DFT results

Crystal, Symmetry, System, Theory, Remark, Result, expt.
Mn₂GeAl, P4/mmm, -, LDA, -, magnetic moment 0.6 μB/atom, -
RbReO4, I41/a, -, evGW@r2SCAN, -, calculated smallest direct gap 8.389 eV, -
PtCuF₄, Immm, -, r²SCAN, -, volume 13 Å³/atom, -
C₁₂H₁₀CuN₁₂, P-1, biaxially strained by +0.75% in the (001) plane, PET-OMat-S+D3(BJ) (machine-learned potential), -, "energy relative to the unstrained cell 0.080 meV/atom; mean in-plane stress, positive in tension 0.144 GPa", -
Ta3MnFe2, P4/mmm, -, PET-OMat-S (machine-learned potential), -, elastic constant C44 70.16 GPa; Poisson's ratio (Hill average) 0.343; longitudinal speed of sound in a polycrystal 4.792 km/s; transverse speed of sound in a polycrystal 2.344 km/s; elastic Debye temperature 322.5 K, -
RbKLiP, P2₁/m, -, MVS, doubtful, hole mass (harmonic mean over directions) 5.044 m_e, -
BeZnSeTe, Pmm2, biaxially strained by -2% in the (010) plane, PBEsol, without LO-TO splitting, highest zone-center phonon 498 cm-1, -
Zr₃IrCoNiAl₃, P-6, biaxially strained by +1.2% in the (0001) plane, r²SCAN, -, lattice constant a 7.089 Å; lattice constant c 3.374 Å; density 7.514 g/cm³; mean distance to the nearest neighbour 2.570 Å; shortest distance from Zr to its first shell of neighbours 2.670 Å; longest distance from Zr to its first shell of neighbours 3.070 Å, -
NiS₂, Pnnm, -, r²SCAN, -, volume 15 Å³/atom, "NiS2 (Pa-3): volume = 15.24 Å³/atom (135 K, diffraction)"
In3GaAs3P, P4/mmm, +2.4% biaxial strain in the (001) plane, HSE06, -, calculated band gap 0.0 eV, -
Rb2CsRuF6, Fm-3m, -, WC, -, magnetic moment 0.1 μB/atom, -
LaTlInAsSe₄, P2/m, -, PET-MAD-S 1.6 (machine-learned potential), without LO-TO splitting, highest zone-center phonon 169 cm-1, -
CsKH2Cl4, I422, on the lattice of CsKH2Br4, SCAN, -, electron effective mass 0.47 m_e, -
Cs₂AgBiCl₆, P4/mmm, "P4/mmm-type order, 33% pairs of dissimilar atoms", optB88-vdW, doubtful: it includes the strain energy of another functional's geometry, energy relative to the Fm-3m order 63.14 meV/atom, -
wurtzite GaP, -, shear strain of +1.12% between the [1-100] and [11-20] directions, PBEsol, -, calculated smallest direct gap 1.248 eV, "GaP (P63mc): band gap = 2.19 eV (nanostructure, film, 10 K, photoluminescence excitation)"
Pb₄MgS₂Se₃, R-3m, -, HSE12s+SOC, -, calculated smallest direct gap 0.346 eV; hole mass (harmonic mean over directions) 0.090 m_e, -
LaMn7O12, Im-3, at 8 GPa, N12, -, calculated band gap 0.0 eV, -
Ge₃ZrO₈, P-42m, -, PBEsol, doubtful, static dielectric constant 29, -
Ti3VC2P2, P-3m1, -, PET-OMat-S (machine-learned potential), -, volume 12 Å³/atom, -
Ti4AlN3, P63/mmc, +2% biaxial strain in the (10-10) plane, PBEsol, -, "energy relative to the unstrained cell 11.61 meV/atom; mean in-plane stress, positive in tension 8.303 GPa", -
BeZnSi₂As₄, C2, -, PBEsol+D3(BJ), doubtful: it includes the strain energy of another functional's geometry, energy relative to the I-4 order 0.772 meV/atom, -
Sr6ZnGa, Cmmm, -, r²SCAN, -, formation energy -0.2 eV/atom, -
HfZrPdS₆, P1, biaxially strained by -2% in the (010) plane, SevenNet-l3i5+D3(BJ) (machine-learned potential), -, volume 20 Å³/atom, -
RhSnTe, P2₁/c, -, SevenNet-l3i5 (machine-learned potential), -, formation energy -0.5 eV/atom, -